Crystal	Symmetry	Theory	Result	measured
cubic plumbous iodide (PbI<sub>2</sub>)	Fd-3m, No. 227	DFT-PBE	mean atomic volume 48.5 A^3/atom	PbI2 (R-3m): volume 41.84 Å³/atom (diffraction)
tetragonal Al<sub>4</sub>IrSrSi<sub>2</sub>	P4/mmm, No. 123	DFT-PBE	formation enthalpy -0.55 eV atom⁻¹	-